Computed values

We ran PBEsol on MgCd2SeTe2 (No. 156) (uniaxial [1-100] strain of -2.4%, laterally clamped) and found that its ⟨dNN⟩ is 2.691 angstrom and its longest Se–X distance (X = first-shell neighbor) is 2.632 angstrom. When LaBi2 (No. 64) (-1% (010) biaxial strain) is calculated with PBEsol, the a-axis length is 6.487 angstrom, the lattice parameter b is 6.484 angstrom, the c is 17.87 angstrom, the crystallographic density Dx is 9.840 g cm⁻³, the ⟨dNN⟩ is 3.202 angstrom and the minimum first-shell distance around La is 3.278 angstrom. When W2IrNi (No. 25) is calculated with PBE (remark: without LO-TO splitting), the highest Γ-point phonon frequency is 221 1/cm. We ran PBE on Sn2SiGeO8 (No. 71) (-0.75% (001) biaxial strain) and found that its conduction-band effective mass is 0.24 m_e. When h-TiAl2 (+1.5% [001] uniaxial strain) is calculated with PBEsol, the computed energy gap is 0.00 eV. We ran PBE on a two-dimensional crystal of In6TeS5 (-1.5% uniaxial strain along the shortest lattice vector) (remark: doubtful) and found that its electron affinity χ is 4.33 eV. We ran optB88-vdW on TaNb5C6 (No. 187) and found that its average DOS within approximately ±0.4 eV of the Fermi level is 0.744 states/eV per atom. When SbScS2Te (Imm2) is calculated with PBE, the cell volume per atom is 32.3 Å^3/atom. In experiments on unstrained PtTe (R-3m), the band gap is 0 eV (a metal, no gap). When PtTe (No. 166) ((10-10) in-plane biaxial strain of -3.6%, no out-of-plane cell relaxation) is calculated with rev-vdW-DF2, the computed energy gap is 0.00 eV. We ran PBE+D3(BJ) on HfTiSe2Te2 (No. 156) (-1.5% (0001) biaxial strain) and found that its cell volume per atom is 24.1 Å^3/atom. We ran LDA on FeTi2S4 (C2/m) (+2% biaxial strain in the (001) plane) and found that its computed energy gap is 0.00 eV. We ran SCAN on Pb2CGe (No. 156) (remark: doubtful) and found that its average DOS within approximately ±0.2 eV of the Fermi level is 0.275 states/eV per atom.